Calculated properties

compound & symmetry & functional & volume [A^3/atom] & experiment \\
\hline
YAu3O6 & R-3 & r2SCAN meta-GGA & 13 & - \\
BaFe$_4$Sb$_{12}$ & No. 204 & r2SCAN meta-GGA & 23 & - \\
HfSn$_2$O$_6$ & No. 136 & r2SCAN+rVV10 & 12 & - \\
CoGaB & No. 51 & r2SCAN meta-GGA & 11 & - \\
Li$_6$SbH$_2$I & No. 225 & r2SCAN+rVV10 & 15 & - \\
In$_2$AlO$_4$ & No. 12 & r2SCAN meta-GGA & 16 & - \\
Sc2MoN & P4mm & r2SCAN meta-GGA & 15 & - \\
ordered CsGe$_{0.5}$Si$_{0.5}$ & No. 112 & r2SCAN meta-GGA & 40 & - \\
Cu$_4$FeTiO$_6$ & No. 8 & r2SCAN+U & 11 & - \\
TiCu$_3$P$_2$ & No. 11 & r2SCAN+rVV10 & 13 & - \\
Nd$_2$Fe$_3$CoSi$_4$ & No. 21 & r2SCAN meta-GGA & 16 & - \\
CuGaSnGeAs$_4$ & No. 82 & r2SCAN meta-GGA & 24 & - \\
CuFeO$_2$ (cuprous ferrite) & No. 154 & HSE06 hybrid DFT & 14 & CuFeO2 (R-3m): volume = 11.41 Å³/atom (diffraction) \\
BaGa5Si3 & Pmm2 & r2SCAN meta-GGA & 22 & - \\
Cr$_2$GeTe$_3$ & No. 187 & r2SCAN+rVV10 & 25 & - \\
Sc$_2$Te$_2$Se & No. 15 & r2SCAN+rVV10 & 28 & - \\